crystal; space group; system; measured; functional; volume [Å³ per atom]
orthorhombic B4 Co2 Nb1; Immm; -; -; BEEF-vdW; 9
rhombohedral F6 Mn1 Pt1; R-3; uniaxial strain ε = +2% along [11-20]; unstrained F6 Mn1 Pt1 (R-3): volume 13.30 Å³/atom (diffraction); DFT-PBEsol; 14
AgAlSiTe2Se2; C2; -; -; r2SCAN+D4; 28
Au3P2; P-4m2; -; -; MACE-MPA-0 (machine-learned potential); 19
trigonal Se6 Sn1 Ti1 Zr1; P3m1; uniaxial strain ε = +1.5% along [0001]; -; HSE06+D3; 25
rhombohedral ordered Si₀.₃Ge₀.₇; R3m; (0001) plane strained biaxially by +1%; -; PET-OMat-S (machine-learned potential); 23
ScZrMo4; F-43m; -; -; SOGGA; 18
rhombohedral ordered Sc₀.₄In₀.₄Ga₀.₂N; R-3m; -; -; PET-OMAD-S (machine-learned potential); 11
La2LuScO6; P-6m2; -; -; MACE-MPA-0 (machine-learned potential); 19
cubic Cd1 Pb3 S4; Pm-3m; -; -; DFT-HSE06; 25
Mo6B3C; Amm2; -1.5% biaxial strain in the (001) plane; -; DFT-r2SCAN; 11
tetragonal Ca3 Se4 Sn1; P4/mmm; pressurized to 1 GPa; -; AM05; 25
rhombohedral ordered Mg₀.₅Cd₀.₅O; R-3m; (0001) plane strained biaxially by -1%; -; DFT-PBEsol; 11
trigonal Pt3 Sb1 Zn2; P-3m1; -; -; DFT-PBEsol; 16
tetragonal Ir1 Ta1 Ti2; P4₂/mmc; -; -; PET-MAD-S 1.6 (machine-learned potential); 16
LaPdGe2Si; I4mm; -2% biaxial strain in the (100) plane; -; DFT-PBEsol; 19
tetragonal B7 N1 P6; I-4m2; uniaxial strain ε = -2.4% along [001]; -; PET-MAD-S 1.6 (machine-learned potential); 11
Ni3Rh; Pm-3m; -; -; DFT-r2SCAN; 12
tetragonal Ge1 O4 Ti1; I-4m2; (001) plane strained biaxially by +1%; -; DFT (LDA); 11
orthorhombic Ir3 O8 W1; Immm; -; -; DFT-r2SCAN; 11
Hg6S2TeSe3; P1; -; -; DFT-PBEsol; 28
rhombohedral K1 Rh1 Se2; R-3m; -; -; r2SCAN-L; 23
cubic In1 O1 Sr3; Pm-3m; -; -; DFT-HSE06; 28
monoclinic ordered In₀.₇₅Al₀.₂₅Sb; Pm; -; -; optB88-vdW; 35